[SCAN+rVV10] InGa2S4 (Pm): density of states N(E) averaged over approximately EF ± 0.4 eV = 0.155 states/eV per atom
[r2SCAN meta-GGA] Sc6P4SeS (C2): calculated bandgap = 0.0 eV
[GGA-PBEsol] CsCl-type LaIn (Pm-3m): density of states N(E) averaged over approximately EF ± 0.2 eV = 0.595 states/eV per atom, average vF = 3.312 10⁵ m/s, GH = 21.98 GPa, modulus of elasticity (Hill average) = 58.08 GPa, elastic stiffness c11 = 65.25 GPa, elastic stiffness c12 = 48.58 GPa
[GGA-PBEsol] IrGa (Pnma): volume per atom = 15 Å³/atom [experimental value: IrGa (Pm-3m): volume 13.55 Å³/atom (diffraction)]
[MACE-MPA-0 (machine-learned potential)] α-Sn (Fd-3m), +3% [001]/[110] shear strain: E_strained − E_unstrained = 1.211 meV/atom, shearing stress = 0.359 GPa
[SCAN] CsCl-type VRu: volume per atom = 13 Å³/atom [experimental value: volume 13.50 Å³/atom (diffraction)]
[rVV10] NbPtS4 (P2/m): volume per atom = 20 Å³/atom
[MACE-MPA-0 (machine-learned potential)] ErMoN2 (R-3m) (remark: not the ground state): lowest zone-centre optic mode frequency (negative when imaginary) = 112.9 cm⁻¹
[GGA-PBEsol] VWZr2C4 (R-3m): density of states N(E) averaged over approximately EF ± 0.2 eV = 0.380 states/eV per atom
[MS-B86bl] Zr2Al3 (Fdd2), -2% biaxial strain in the (001) plane: volume per atom = 18 Å³/atom
[MACE-MPA-0 (machine-learned potential)] Ta7Pd6 (R-3m): compression modulus = 231 GPa
[HSE06 hybrid DFT] Ti2BiSb3 (Fmm2): calculated bandgap = 0.0 eV
[RPA@r²SCAN] LiSr2AgO4 (P4/mmm) (remark: doubtful: it includes the strain energy of another functional's geometry): formation energy from the elements = -2.0 eV/atom
[r2SCAN meta-GGA] Bi8Te3 (R-3m), at a pressure of 6 GPa: volume per atom = 32 Å³/atom
[DFT-LDA] Li2CdSTe (P3m1): average electron effective mass = 0.15 mₑ
[SOGGA11] CuMn2O4 (Fd-3m), parallel spin alignment: volume per atom = 10 Å³/atom [experimental value: CuMn2O4 (Fd-3m): volume 10.25 Å³/atom (diffraction)]
[PBEsol+DMFT] Mn3P (Cmcm) (remark: not the ground state): maximum long-time d-shell magnetic moment in the paramagnetic phase = 3.134 Bohr magnetons, max. d-shell μ_inst = 3.393 Bohr magnetons
[r²SCAN+rVV10+SOC] C12H36Cl12O6S6Tc3 (P-1): max. atomic spin moment ms = 2.450 Bohr magnetons, largest magnitude of the atomic orbital moment μL = 0.033 Bohr magnetons
[HSE06 hybrid DFT] VAu2 (Cmcm), -0.5% (001) biaxial strain: calculated bandgap = 0.0 eV
[HSE06 hybrid DFT] NiZrO3 (R-3), constrained to the NiTiO3 lattice: max. atomic spin moment ms = 1.706 Bohr magnetons
[GGA-PBEsol] Rb3NiO2 (P4_2/mnm), ferromagnetic configuration: density of states N(E) averaged over approximately EF ± 0.4 eV = 0.469 states/eV per atom, spin polarization near the Fermi level = -98.28 %, max. atomic spin moment ms = 0.778 Bohr magnetons
[optB86b-vdW] PdPt4Ni3 (I4/mmm), +1.5% (110) biaxial strain: magnetic moment per atom = 0.4 μB/atom
[HSE06 hybrid DFT] MnGa2Se4 (I-4), +0.5% uniaxial strain along [001]: max. atomic spin moment ms = 4.493 Bohr magnetons, median optical transition energy = 6.351 eV, E_strained − E_unstrained = 0.071 meV/atom, uniaxial stress σ (positive in tension) = 0.161 GPa [experimental value: unstrained MnGa2Se4 (I-4): ordered moment 4.8 μB (for Mn, neutron powder diffraction at 4.2 and 3 K)]
[PET-OMat-S (machine-learned potential)] HfMoW2Si4 (Pmmm) (remark: without LO-TO splitting): ω_max(Γ) = 393 cm⁻¹
[mTASK] Pb4SSe2Te (F222) (remark: doubtful): extinction coefficient κ (λ = 589 nm) = 0.260
[GGA-PBEsol] MgHg2Zn3Te6 (Pmm2), at a pressure of 4 GPa: directionally averaged hole effective mass (harmonic mean) = 0.168 mₑ
[r2SCAN meta-GGA] SrP3 (C2/m), at a pressure of 2 GPa: power reflection coefficient at 589 nm = 33.75 %, index of refraction at 589 nm = 3.683, extinction coefficient κ (λ = 589 nm) = 0.554, index of refraction at 193 nm = 2.074, extinction coefficient κ (λ = 193 nm) = 2.258
[GGA-PBEsol] Pb3CdS4 (P-43m): median optical transition energy = 4.246 eV
[MACE-MPA-0 (machine-learned potential)] Si7Ge2Sn5 (R3m): formation energy from the elements = 0.1 eV/atom
[r2SCAN meta-GGA] TiGeO4 (C2/m), C2/m ordering, 75% unlike pairs: crystal density = 4.642 g cm⁻³, mean distance to the closest neighbouring atom = 1.890 Å, a-axis lattice constant = 10.25 Å, unit cell dimension b = 3.710 Å, c-axis length = 7.445 Å, β angle of the conventional unit cell = 111.2 deg
[DFT-LDA] PbH3Br (Cmc21): volume per atom = 17 Å³/atom
[r²SCAN+rVV10] bcc Ni: density of states N(E) averaged over approximately EF ± 0.2 eV = 1.116 states/eV per atom, average vF = 3.856 10⁵ m/s, spin polarization near the Fermi level = -71.92 %, max. atomic spin moment ms = 0.622 Bohr magnetons, energy relative to fcc = 111.5 meV/atom [experimental value: Ni (fcc, Fm-3m): ordered moment 0.6 μB (for Ni, 0 K, neutron diffraction)]